DFT results

crystal; symmetry; system; theory; remark; magnetization M [μB/atom]; experimental value
FeCo2AlC; P4/mmm; +1% biaxial strain in the (100) plane; revTPSS; -; 0.29; -
iron tetrafluoride (FeF₄); Cmmm, #65; +1.5% [100] uniaxial strain; rVV10; not the ground state; 0.00; -
CrFePd8Au2; Fmmm; -; HSE; not the ground state; 0.67; -
CoCa₂O₃; Immm, #71; -; r²SCAN+rVV10; -; 0.17; -
L12 Ni₃V; -; -; DFT-LDA; -; 0.27; -
ordered Co₄Si₀.₅Ge₀.₅; P4/m, #83; -; r²SCAN; -; 1.31; -
VTiSeTe₃; P3m1, #156; -; rVV10; -; 0.16; -
Ta2CrFe; P4/mmm; -; r²SCAN+SOC; -; 0.25; -
ZnCo₂Zr; I4/mmm, #139; constrained to the VCo₂Zn lattice; GGA-PBEsol; -; 0.00; -
WVSr₂O₆; Fm3̄m, #225; -; vdW-DF-cx; not the ground state; 0.08; -
AlCdMnAgO₄; I4̄, #82; -; GGA-PBEsol; -; 0.61; -
dicobalt boride (Co₂B); C2/m, #12; -; AM05; -; 0.61; Co2B (I4/mcm): net moment = 0.54 μB/atom (at a low temperature, by magnetometry, on a single crystal)
AuTiZr₂N; P4/mmm, #123; constrained to the Zr₂VAuN lattice; HSE; -; 0.26; -
Y6Co4NiPd; I4/mmm; +1.2% uniaxial strain along [100]; HISS; -; 0.21; -
Al₃CoIr₂Ti₃; P6̄2m, #189; -; PBEsol+SOC; -; 0.04; -
TiCu7; Fm-3m; -; HSE; -; 0.25; -